o-TmMnO3: calculated and measured properties

Highest zone-center phonon (calculated without LO-TO splitting). Calculations give 626 cm⁻¹ with r2SCAN+U. In the lab it is 619 cm⁻¹ (polycrystal, 295 K, Raman scattering).